Calculated properties

Ti₃Si₅Ge (C2), uniaxial [100] strain of -2.25%
functional: PBEsol
volume: 13.9 Å³ per atom

Nb₃TaAs₂P₂ (Cm), +0.75% (001) biaxial strain
functional: PET-OMat-S+D3(BJ) (machine-learned potential)
volume: 16.5 Å³ per atom

TaAlPb₂O₆ (P4/mmm), P4/mmm-ordered, unlike-pair fraction 67%
functional: LDA
volume: 11.8 Å³ per atom

ZrPo (P63/mmc), +1% uniaxial strain along [1-100]
functional: PET-MAD-S 1.6 (machine-learned potential)
volume: 26.0 Å³ per atom
experimental value: unstrained ZrPo (P63/mmc): volume 24.30 Å³/atom (diffraction)

Si₅Ge₆C (Pm)
functional: PET-OMAD-S (machine-learned potential)
volume: 19.5 Å³ per atom

Pd6CoAl2 (Fmmm), -2% biaxial strain in the (001) plane
functional: PBEsol
volume: 13.6 Å³ per atom

Ba3Cu6SiGe2 (C2/m), +0.75% biaxial strain in the (001) plane
functional: HSE06
volume: 22.5 Å³ per atom

PbSn₃Lu₄O₁₄ (R3̄m)
functional: PBEsol
volume: 12.7 Å³ per atom

Ti4AlSiC2 (P-6m2)
functional: r²SCAN+SOC
volume: 13.4 Å³ per atom

Zn₂Ru₄VNb (P4/mmm)
functional: optPBE-vdW
volume: 14.4 Å³ per atom

NiCu4 (P42/m)
functional: r²SCAN
volume: 11.2 Å³ per atom

Bi2AsSeCl (I-4m2)
functional: r²SCAN
volume: 27.9 Å³ per atom

AlGaZnS₄ (I4̄), under 1 GPa pressure
functional: LDA
volume: 19.4 Å³ per atom

CuC2N3 (Pnma), at 4 GPa
functional: MACE-MPA-0 (machine-learned potential)
volume: 12.2 Å³ per atom

Mn₆BSi₂ (P6̄2m), spin-restricted
functional: r²SCAN
volume: 10.1 Å³ per atom

AlCo₂Mo (Fm3̄m)
functional: TM
volume: 12.5 Å³ per atom

CuNi₂Ir₃ (P4mm)
functional: PBEsol
volume: 12.5 Å³ per atom

Mn₂SiGe (P2₁)
functional: r²SCAN
remark: doubtful
volume: 12.6 Å³ per atom

Sb₆SeS₅ (P1), under 2 GPa pressure
functional: rev-vdW-DF2
volume: 25.3 Å³ per atom

NbRbCs₂OF₅ (I4mm), -1% (100) biaxial strain
functional: r²SCAN
volume: 20.6 Å³ per atom

Mn₃N (P6₃22)
functional: r²SCAN
remark: doubtful
volume: 11.6 Å³ per atom

Al₂ScP₆ (P6/mmm)
functional: LDA
volume: 17.1 Å³ per atom

HfGeSeTe₃ (Cmc2₁), under 4 GPa pressure
functional: rev-vdW-DF2
volume: 25.6 Å³ per atom

Cd₂ZnC₁₀N₄O₈H₁₄Cl₄ (P1̄)
functional: BEEF-vdW
volume: 13.2 Å³ per atom

La₄SbP₂Se (P2/m)
functional: r²SCAN+SOC
volume: 29.8 Å³ per atom

In₂Si₅ (R3̄m)
functional: PBEsol
volume: 19.0 Å³ per atom

PbPd (Cmcm)
functional: AM05
volume: 22.0 Å³ per atom

TlTi₃Zr₃Hf (P3m1)
functional: PBEsol
volume: 20.0 Å³ per atom

Mg₄Na₂KCsP₄ (I4mm)
functional: PET-OMAD-S (machine-learned potential)
volume: 24.8 Å³ per atom

Bi₄CrTe₇ (C2/m), -1.6% (010) biaxial strain
functional: r²SCAN
volume: 33.5 Å³ per atom

Cd₄PbSe₅ (I4̄)
functional: r²SCAN-L
volume: 31.2 Å³ per atom

Pt₆Y₂B (Fm3̄m)
functional: PET-MAD-S 1.6 (machine-learned potential)
volume: 16.4 Å³ per atom